Sr2YTaO6 (P21/c): theory against experiment

Band gap
- calculated, DSH: 6.61 eV
- calculated, r2SCAN+rVV10, corrected for spin-orbit coupling: 4.38 eV
- calculated, GLLB-SC: 6.83 eV
- calculated, HSEsol: 5.49 eV
- calculated, RPBE: 3.89 eV
- calculated, DFT (PBE): 3.90 eV
- calculated, vdW-DF: 3.94 eV
- calculated, evGW0: 6.45 eV
- calculated, PBE+D3: 3.94 eV
- calculated, hybrid DFT (HSE06): 5.50 eV
- calculated, DFT (LDA): 3.77 eV
- calculated, PBE0: 6.26 eV
- calculated, DFT (PBEsol): 3.90 eV
- calculated, DFT (r2SCAN): 4.43 eV
- measured: 4.7 eV (optical gap, at room temperature, from the onset of optical absorption)

Volume
- calculated, r2SCAN+D4: 14.01 Å³/atom
- calculated, MACE-MPA-0 (machine-learned potential): 14.52 Å³/atom
- calculated, DFT (PBE): 14.36 Å³/atom
- calculated, revPBE+D3: 14.12 Å³/atom
- calculated, r2SCAN+D3(BJ)-ATM: 14 Å³/atom
- calculated, DFT (PBEsol): 13.88 Å³/atom
- calculated, BLYP: 14.76 Å³/atom
- calculated, PBE+D3: 14.09 Å³/atom
- calculated, DFT (r2SCAN): 14.09 Å³/atom
- calculated, HSEsol: 13.7 Å³/atom
- calculated, r2SCANh: 14.01 Å³/atom
- calculated, DFT (LDA): 13.49 Å³/atom
- calculated, PBE0: 14.03 Å³/atom
- calculated, hybrid DFT (HSE06): 14.03 Å³/atom
- measured: 14.04 Å³/atom (293 K, diffraction)